DFT results

Compound	Symmetry	Case	expt.	Method	Remark	Result
amorphous In-Ga oxide (In:Ga = 1:1)	-	Ga atom (bonded to 4 O; 3.99 Å from the defect) at interstitial H (charge +1; as a hydroxyl; nearest metals Ga at 2.4 Å, In at 2.6 Å, Ga at 2.9 Å, In at 3.0 Å and In at 3.2 Å)	-	DFT-r2SCAN	not checked against measurements; a learned potential made the glass; without the cell's charged background, about 0.2 eV higher per unit of positive charge; with the core hole its sign may differ	Ga 1s BE shift (initial state only) vs. mean Ga BE of the defect-free film 0.07 eV; initial-state Ga 1s core-level binding energy shift relative to the same atom in the defect-free structure 0.00 eV
AlMe3 adsorbed on hydroxylated wurtzite ZnO(10-10), with 3.0 terminal OH, 3.0 bridging OH and 3.0 H2O per nm²	-	coverage 0.75 per nm², intact	-	rev-vdW-DF2//r²SCAN+rVV10	not checked against measurements; counts from the monomer, though the vapour can be largely dimers; a bond of the surface opens	E_ads (negative for stable adsorption) -1.35 eV
CrB-type ZrAl	Cmcm	-	formation enthalpy = -106 kJ/mol (Knudsen effusion)	optB88-vdW//rev-vdW-DF2	-	ΔEf -0.5 eV per atom
missing oxygen atom in amorphous In-Ga-Zn oxide with In, Ga and Zn in the atomic ratio 1:3:6	-	mean over 3 sites with 1 In + 3 Zn around the O site, Fermi level at the conduction band minimum, against ½O2	-	DFT-HSE06	a learned potential made the glass; not checked against measurements	ΔEf (charge +2) 3.23 eV
an isolated pair of neutral Al and P atoms	-	lowest electronic state found, head-on collision, by centre-of-mass energy	-	scalar-relativistic Hartree-Fock	not checked against measurements	closest-approach distance at 1 eV 1.821 Å; closest-approach distance at 3 eV 1.687 Å; closest-approach distance at 10 eV 1.449 Å; closest-approach distance at 30 eV 1.168 Å; closest-approach distance at 100 eV 0.840 Å; closest-approach distance at 300 eV 0.608 Å
the gas-phase dissociation Mo(NtBu)2Me2⁻ → Mo(NtBu)Me2⁻ + NtBu	-	-	-	ωB97M-V//ωB97X-D3(BJ)	not checked against measurements; a ground state's spin is unsure	dissociation energy D_0 5.07 eV
amorphous phase of In-Ga-Zn-O with 4:1:1 cation stoichiometry	-	O atom (bonded to 3 In and 1 Ga; 3.07 Å from the defect) at an O vacancy (charge +2; the missing O was bonded to 2 In, 1 Ga and 1 Zn; nearest metals Ga at 2.3 Å, In at 2.3 Å, In at 2.5 Å, Zn at 2.7 Å and In at 3.6 Å)	-	HSE06 on r²SCAN geometries	such values missed their lab check; a learned potential made the glass; includes a lasting rearrangement of the glass	¹⁷O quadrupolar coupling constant C_Q 4.42 MHz
gas-phase oxidative addition RhCp(CO) + HI → RhHCpI(CO)	-	-	-	ωB97X-D3(BJ)	-	Hirshfeld charge q_Rh in reactant 1 0.22 e; I–H interatomic distance for the bond undergoing reaction in the second reactant 1.61 Å; Mayer bond order of the reacting I-H bond in the second reactant 0.99; q(I) (Hirshfeld, second reactant) -0.06 e
CHCHCHCHC* + O* → CHCCHCHC* + OH* step on the (10-11) surface of Ru	-	-	-	optB88-vdW//rev-vdW-DF2	not checked against measurements	reaction energy for separately adsorbed reactants and products 0.48 eV
HCO–NiSi(010) adsorption system (nickel/silicon surface termination, Miller indices in the b < a < c setting)	-	-	-	rev-vdW-DF2	this method missed its lab check	E_form (ref. CH4(g), H2O(g), H2(g)) 0.72 eV
the gas-phase ion-pair formation e⁻ + CH2FCHF2 → CHF2⁻ + CH2F⁺ + e⁻	-	parent molecule: 1,1,2-trifluoroethane	-	B2GP-PLYP-D3(BJ)//ωB97X-D3(BJ)	not checked against measurements	thermodynamic threshold energy at 0 K 12.30 eV
amorphous SiC:H with a hydrogen content of 42 at.% (simulation cell Si40C44H60)	-	reaction Si-H + HF → Si-F + H2 of one molecule with one Si-H bond, at one 1.51 Å bond picked as typical, with the attacked Si bonded to 1 H and 3 C, and the leaving H to 1 Si, before the molecule comes	-	r²SCAN+rVV10	the glass is a bond-switching model	Bader charge on the attacked Si atom 2.76 e; Bader charge q(H) of the leaving atom -0.67 e